Calculated properties

According to r2SCAN, tetragonal CoIrBeB2 in P4/nmm has a volume of 9.0 Å³ per atom.
According to r2SCAN, γ′-Ni3Al has a volume of 11.0 Å³ per atom.
At the r2SCAN+rVV10 level, rhombohedral LiCuNb2O6 in R3 shows a volume of 10.7 Å³ per atom.
At the r2SCAN level, tetragonal Sc2Rh5GaB2 in P4/mbm shows a volume of 13.1 Å³ per atom. When Sc2Rh5GaB2 (P4/mbm) is measured, the volume is 13.06 Å³/atom (diffraction).
At the HSE06 level, tetragonal Sr4As2O in I4/mmm shows a volume of 27.4 Å³ per atom.
According to r2SCAN+rVV10, monoclinic Na2SiO3 in Cc has a volume of 12.2 Å³ per atom. Experiment gives Na2SiO3 (Cmc21) a volume of 12.58 Å³/atom (diffraction).
According to HSE06, rhombohedral SnP2S6 in R3 has a volume of 26.0 Å³ per atom.
At the r2SCAN level, monoclinic PbBiVO5 in C2/m shows a volume of 15.2 Å³ per atom.
According to rev-vdW-DF2, Rb4Cl in R-3m has a volume of 64.8 Å³ per atom.
At the r2SCAN level, monoclinic KTlAl2Te4 in Cc shows a volume of 35.5 Å³ per atom.
At the r2SCAN+rVV10 level, rhombohedral GaGeTe2 in R3m shows a volume of 29.1 Å³ per atom.
According to r2SCAN, Ag2TeO3 in Cm has a volume of 15.5 Å³ per atom. In experiments on Ag2TeO3 (P21/c), the volume is 15.13 Å³/atom (diffraction).
At the r2SCAN level, monoclinic TlSnSbS3 in Cc shows a volume of 27.9 Å³ per atom.
At the r2SCAN+rVV10 level, NH4CuMoS4 in I-4 shows a volume of 15.4 Å³ per atom.
According to r2SCAN+rVV10, CsSiPTe in C2 has a volume of 34.4 Å³ per atom.
At the r2SCAN+rVV10 level, TaNbSe2S4 in P21/m shows a volume of 19.7 Å³ per atom.
According to r2SCAN, monoclinic NaAsF6 in C2 has a volume of 14.2 Å³ per atom.
At the r2SCAN+U level, rhombohedral La2CoGaO6 in R-3 (spin polarisation off) shows a volume of 11.4 Å³ per atom.
According to r2SCAN, cubic AcHfO3 in Pm-3m has a volume of 14.4 Å³ per atom.
According to HSE06, hexagonal CuScTe2 in P63mc has a volume of 26.6 Å³ per atom.
At the PBE level, rhombohedral Li2Pd2Sn in R-3m shows a volume of 16.0 Å³ per atom.
According to r2SCAN+rVV10, SrCaGa6 in Imma has a volume of 21.3 Å³ per atom.
According to PBE, tetragonal RbNa2HSe2 in I4mm has a volume of 27.1 Å³ per atom.
According to r2SCAN+rVV10, tetragonal KGaSe2 in I4/mcm has a volume of 25.6 Å³ per atom.
According to r2SCAN, rhombohedral Na2TlAgF6 in R3 has a volume of 14.9 Å³ per atom.
According to r2SCAN+rVV10, hexagonal YNi3B2 in P6/mmm has a volume of 10.9 Å³ per atom.
At the r2SCAN level, TiReTc in P-3m1 shows a volume of 14.7 Å³ per atom.
At the r2SCAN+rVV10 level, tetragonal Rb2CaCl4 in I4/mmm shows a volume of 32.6 Å³ per atom.
According to r2SCAN+rVV10, monoclinic TlSe3Cl in P2 has a volume of 30.3 Å³ per atom.
According to r2SCAN, orthorhombic NiP2 in Pnnm has a volume of 13.7 Å³ per atom. Experiment gives NiP2 (C2/c) a volume of 14.50 Å³/atom (diffraction).
At the r2SCAN level, cubic CoNiBe2 in Fm-3m shows a volume of 8.5 Å³ per atom.
At the r2SCAN level, orthorhombic SrRh2Ga2 in Fddd shows a volume of 20.4 Å³ per atom.